Crystal & Symmetry & System & Theory & Remark & Result & experimental value \\
\hline
cubic Mg$_4$Se$_3$O & P$\bar{4}$3m & - & DFT-r2SCAN & without LO-TO splitting & highest Γ-point phonon frequency 407 cm-1 & - \\
rhombohedral Bi$_2$BaNa$_4$ & R$\bar{3}$m & - & DFT-r2SCAN & without LO-TO splitting & highest Γ-point phonon frequency 188 cm-1 & - \\
SnSiC & P-3m1 & -1.5% uniaxial strain along [1-100] & DFT-r2SCAN & without LO-TO splitting & highest Γ-point phonon frequency 802 cm-1 & - \\
monoclinic Ca$_4$TeSIBr & P2/m & - & DFT-HSE06 & - & enthalpy of formation -1.60 eV atom⁻¹ & - \\
NiAs-type MgSe & P6$_3$/mmc & +1.5% biaxial strain in the (0001) plane & DFT-PBEsol & - & mean atomic volume 20.8 Å³ per atom & - \\
tetragonal TiZnAgCuS$_4$ & I$\bar{4}$ & - & DFT-r2SCAN & - & crystal density 4.239 g/cm^3; mean nearest-neighbor separation 2.325 Å; lattice constant a 5.463 Å; length of lattice vector c 10.84 Å; mean distance d$_{avg}$ of the 4 nearest atoms from the Ti site 2.294 Å & - \\
tetragonal FeMn$_2$Ti$_3$ & P4/mmm & +1.5% biaxial strain in the (001) plane & DFT-PBEsol & - & lattice constant a 2.977 Å; length of lattice vector c 8.736 Å; crystal density 6.636 g/cm^3; mean nearest-neighbor separation 2.559 Å; shortest bond length from Fe to its first coordination sphere 2.558 Å; distance from iron to the furthest atom in its first coordination sphere 2.558 Å & - \\
trigonal SiC & P3m1 & -3% uniaxial strain along [11-20] & AM05 & - & mean atomic volume 10.1 Å³ per atom & unstrained SiC (R3m): volume 10.35 Å³/atom (diffraction) \\